Simulation summary

hexagonal K₁₀N₃I in P6̄m2, hexagonal, +3.6% uniaxial strain parallel to [0001] by DFT-PBEsol -> unit cell dimension a 10.31 angstrom, unit cell dimension c 5.629 angstrom, ρ 1.793 g/cm^3, average nearest-neighbor distance 2.915 angstrom, minimum first-shell coordination distance d_min of I 4.025 angstrom, maximum first-shell I–neighbour separation r_max 4.025 angstrom
orthorhombic FeMgO₂ in Pmmm, orthorhombic, under biaxial strain of -0.5% in the (001) plane by DFT-PBE -> unit cell dimension a 2.957 angstrom, b 3.080 angstrom, unit cell dimension c 4.305 angstrom, ρ 4.751 g/cm^3, average nearest-neighbor distance 2.134 angstrom, minimum first-shell coordination distance d_min of O 2.132 angstrom
monoclinic GaAlCdS₄ in P2, monoclinic by DFT-PBE -> unit cell dimension a 5.637 angstrom, b 10.30 angstrom, unit cell dimension c 5.640 angstrom, ρ 3.420 g/cm^3, average nearest-neighbor distance 2.327 angstrom, conventional unit cell angle β 90.00 deg
Gd2Ti2O7 in Fd-3m by PBE+U -> unit cell dimension a 10.27 angstrom [observed: a = 10.17 Å (pyrochlore, powder, quoted from literature)]
Sb2WO6 in Aea2, -1% biaxial strain in the (001) plane by DFT (LDA) -> unit cell dimension a 5.237 angstrom, b 16.40 angstrom, unit cell dimension c 5.400 angstrom, ρ 7.493 g/cm^3, average nearest-neighbor distance 1.924 angstrom, minimum first-shell coordination distance d_min of W 1.798 angstrom [observed: unstrained Sb2WO6 (tungstibite, P21212): density 6.9 g/cm³ (single crystal)]
KInSe2 in I-42d, +1% biaxial strain in the (001) plane by DFT-PBE -> unit cell dimension a 7.646 angstrom, unit cell dimension c 9.445 angstrom, ρ 3.751 g/cm^3, average nearest-neighbor distance 2.804 angstrom, minimum first-shell coordination distance d_min of K 3.332 angstrom, maximum first-shell K–neighbour separation r_max 3.332 angstrom
hexagonal diplatinum silicide in P6₃/mmc, hexagonal, under 12 GPa pressure by DFT-PBE -> unit cell dimension a 4.075 angstrom, ρ 16.21 g/cm^3, average nearest-neighbor distance 2.497 angstrom, minimum first-shell coordination distance d_min of Si 2.353 angstrom, maximum first-shell Si–neighbour separation r_max 2.353 angstrom, (V − V0)/V0 -6.027 % [observed: Pt2Si (I4/mmm) at ambient pressure: density 16.268 g/cm³ (X-ray)]
WTi3Si4 in Pmm2 by DFT-PBE -> unit cell dimension a 3.011 angstrom, b 8.155 angstrom, unit cell dimension c 4.860 angstrom, ρ 6.119 g/cm^3, average nearest-neighbor distance 2.627 angstrom, minimum first-shell coordination distance d_min of Ti 2.620 angstrom